Computed values

With r2SCAN+rVV10, we obtain for C₁₂H₄I₄O₂S₄ (space group P1̄) (+1% (100) biaxial strain) a volume of 16.8 Å³/atom. In experiments on unstrained C12H4I4O2S4 (P-1), the volume is 17.76 Å³/atom (300 K, diffraction).
Calculations on Al₃CoW₂ (space group R3̄m) with DFT-r2SCAN yield a volume of 13.5 Å³/atom.
Calculations on NbO₂ (space group C2/m) with DFT-PBEsol yield a volume of 13.3 Å³/atom. When NbO2 (I41/a) is measured, the volume is 11.59 Å³/atom (diffraction).
Calculations on Pb3ZnSeTe3 (space group P3m1) with PET-OMat-S (machine-learned potential) yield a volume of 40.1 Å³/atom.
Calculations on C17H22B10 (space group P-1) (at 1.5 GPa) with optPBE-vdW yield a volume of 8.5 Å³/atom. When C17H22B10 (P-1) at ambient pressure is measured, the volume is 9.63 Å³/atom (293 K, diffraction).
With SevenNet-l3i5 (machine-learned potential), we obtain for GaZr₂B (space group R3̄m) (-0.5% (112̄0) biaxial strain) a volume of 17.8 Å³/atom.
With r2SCAN+rVV10, we obtain for Nb₂MoSe₃Te₃ (space group P3m1) a volume of 24.2 Å³/atom.
With TM, we obtain for A15 SnV₃ a volume of 14.9 Å³/atom. In experiments on SnV3 (Pm-3n), the volume is 15.23 Å³/atom (diffraction).
With HSE06+D3, we obtain for C₂HgN₂Se₂ (space group P2₁/c) a volume of 22.6 Å³/atom.
Calculations on Au₄PtY (space group F4̄3m) with DFT-r2SCAN yield a volume of 19.0 Å³/atom.
With PET-MAD-S 1.6 (machine-learned potential), we obtain for TlCs₄Sb₃ (space group Pmm2) a volume of 48.2 Å³/atom.
With SG4, we obtain for TaCs₂OBr₅ (space group I4mm) (external pressure of 6 GPa) a volume of 26.1 Å³/atom.